First-principles data

Rb<sub>2</sub>CdF<sub>4</sub> (space group I4/mmm) (-0.8% biaxial strain parallel to (001)) was studied in GGA-PBEsol (remark: without LO-TO splitting), where its highest phonon wavenumber at q = 0 (without LO–TO splitting) equals 431 1/cm.
TaPd (space group P4/nmm) was studied in r²SCAN (remark: without LO-TO splitting), where its highest phonon wavenumber at q = 0 (without LO–TO splitting) equals 196 1/cm.
Ti3MoAl2C2 (space group P3m1) was studied in r²SCAN (remark: without LO-TO splitting), where its highest phonon wavenumber at q = 0 (without LO–TO splitting) equals 668 1/cm.
Ca<sub>2</sub>Y<sub>2</sub>AgAuTe<sub>6</sub> (space group Amm2) was studied in r²SCAN (remark: without LO-TO splitting), where its highest phonon wavenumber at q = 0 (without LO–TO splitting) equals 179 1/cm.
Within r²SCAN, Gd<sub>3</sub>Na<sub>2</sub>InS<sub>6</sub> (space group C2/m) (remark: without LO-TO splitting) is found to have a highest phonon wavenumber at q = 0 (without LO–TO splitting) of 262 1/cm.
Within GGA-PBEsol, ScCu<sub>5</sub> (space group F-43m) (remark: without LO-TO splitting) is found to have a highest phonon wavenumber at q = 0 (without LO–TO splitting) of 362 1/cm.
Nb<sub>6</sub>NiGa (space group Pm-3) was studied in GGA-PBEsol (remark: without LO-TO splitting), where its highest phonon wavenumber at q = 0 (without LO–TO splitting) equals 250 1/cm.
Within PET-OMat-S (machine-learned potential), Cs<sub>2</sub>PuCl<sub>6</sub> (space group P-3m1) (+2.4% biaxial strain parallel to (11-20)) (remark: without LO-TO splitting) is found to have a highest phonon wavenumber at q = 0 (without LO–TO splitting) of 278 1/cm.
AlGaSe<sub>5</sub> (space group I-4) was studied in MACE-MPA-0 (machine-learned potential) (remark: without LO-TO splitting), where its highest phonon wavenumber at q = 0 (without LO–TO splitting) equals 319 1/cm.
ScLaPt<sub>2</sub>Al<sub>2</sub> (space group P-3m1) was studied in MACE-MPA-0 (machine-learned potential) (remark: without LO-TO splitting), where its highest phonon wavenumber at q = 0 (without LO–TO splitting) equals 299 1/cm.
BaPdZnAl (space group R3m) was studied in HSE06 (remark: without LO-TO splitting), where its highest phonon wavenumber at q = 0 (without LO–TO splitting) equals 272 1/cm.
Within SevenNet-0 (machine-learned potential), Nb4CuIn (space group I422) (remark: without LO-TO splitting) is found to have a highest phonon wavenumber at q = 0 (without LO–TO splitting) of 219 1/cm.
Within HSE12, K<sub>3</sub>ScCl<sub>6</sub> (space group R-3) (uniaxially strained by +2.4% along [0001]) (remark: without LO-TO splitting) is found to have a highest phonon wavenumber at q = 0 (without LO–TO splitting) of 284 1/cm.
Within PET-OMat-S (machine-learned potential), Cd<sub>3</sub>Zn<sub>2</sub>S<sub>3</sub>Se<sub>2</sub> (space group R3m) (remark: without LO-TO splitting) is found to have a highest phonon wavenumber at q = 0 (without LO–TO splitting) of 309 1/cm.
ScInN2 (space group Pmmn) (at 6 GPa) was studied in GGA-PBEsol (remark: without LO-TO splitting), where its highest phonon wavenumber at q = 0 (without LO–TO splitting) equals 589 1/cm.
Within GGA-PBEsol, Ba<sub>2</sub>RuZnO<sub>6</sub> (space group Fm-3m) (remark: not the ground state; without LO-TO splitting) is found to have a highest phonon wavenumber at q = 0 (without LO–TO splitting) of 717 1/cm.
Within r²SCAN, AgCuGa<sub>2</sub>O<sub>4</sub> (space group P-6m2) (pressurized to 1.5 GPa) (remark: without LO-TO splitting) is found to have a highest phonon wavenumber at q = 0 (without LO–TO splitting) of 749 1/cm.
Within LDA, ZrRuRhGa (space group F-43m) (remark: without LO-TO splitting) is found to have a highest phonon wavenumber at q = 0 (without LO–TO splitting) of 219 1/cm.
Cs3RbCu2P2 (space group Pm) (-3.6% biaxial strain in the (100) plane, other dimensions held) was studied in GGA-PBEsol (remark: without LO-TO splitting), where its highest phonon wavenumber at q = 0 (without LO–TO splitting) equals 362 1/cm.
Cs<sub>2</sub>NaLuI<sub>6</sub> (space group Fm-3m) was studied in N12 (remark: without LO-TO splitting), where its highest phonon wavenumber at q = 0 (without LO–TO splitting) equals 134 1/cm.
Within EAM (force field), PtPd<sub>6</sub>Ag (space group Fm-3m) (remark: without LO-TO splitting) is found to have a highest phonon wavenumber at q = 0 (without LO–TO splitting) of 223 1/cm.
In experiments on GaP (zinc blende, F-43m), the highest zone-centre phonon is 367 cm⁻¹ (Raman spectroscopy). Within r²SCAN, rock-salt GaP (space group Fm-3m) (remark: without LO-TO splitting) is found to have a highest phonon wavenumber at q = 0 (without LO–TO splitting) of 136 1/cm.
Within optB88-vdW, HfIrGe (space group P-6m2) (remark: without LO-TO splitting) is found to have a highest phonon wavenumber at q = 0 (without LO–TO splitting) of 233 1/cm.
Within PET-OMat-S (machine-learned potential), V4Pt (space group R-3m) (remark: without LO-TO splitting) is found to have a highest phonon wavenumber at q = 0 (without LO–TO splitting) of 295 1/cm.
Within GGA-PBEsol, CsTl<sub>2</sub>NbSe<sub>4</sub> (space group I-42m) (at the lattice parameters of RbTl<sub>2</sub>NbSe<sub>4</sub>) (remark: without LO-TO splitting) is found to have a highest phonon wavenumber at q = 0 (without LO–TO splitting) of 315 1/cm.
Within GGA-PBEsol, CdSnCl6 (space group R-3) (remark: without LO-TO splitting) is found to have a highest phonon wavenumber at q = 0 (without LO–TO splitting) of 302 1/cm.
ScSbS<sub>2</sub>F<sub>2</sub> (space group Pmn2<sub>1</sub>) was studied in SevenNet-l3i5+D3(BJ) (machine-learned potential) (remark: without LO-TO splitting), where its highest phonon wavenumber at q = 0 (without LO–TO splitting) equals 511 1/cm.
Within SevenNet-0 (machine-learned potential), TiTaSb (space group I4/mmm) (under +3.6% shear between [001] and [110]) (remark: without LO-TO splitting) is found to have a highest phonon wavenumber at q = 0 (without LO–TO splitting) of 189 1/cm.
Within PET-OMat-S (machine-learned potential), Sc<sub>7</sub>AlN<sub>8</sub> (space group Cmmm) (remark: without LO-TO splitting) is found to have a highest phonon wavenumber at q = 0 (without LO–TO splitting) of 654 1/cm.
Within HSE06, SrCu<sub>4</sub>P<sub>2</sub> (space group R-3m) (remark: without LO-TO splitting) is found to have a highest phonon wavenumber at q = 0 (without LO–TO splitting) of 293 1/cm.
Within PET-OMat-S (machine-learned potential), linzhiite (FeSi<sub>2</sub>) (uniaxially strained by +2% along [001]) (remark: without LO-TO splitting) is found to have a highest phonon wavenumber at q = 0 (without LO–TO splitting) of 503 1/cm.
In<sub>4</sub>AlP<sub>5</sub> (space group R3m) was studied in GFN1-xTB (tight binding) (remark: without LO-TO splitting), where its highest phonon wavenumber at q = 0 (without LO–TO splitting) equals 372 1/cm.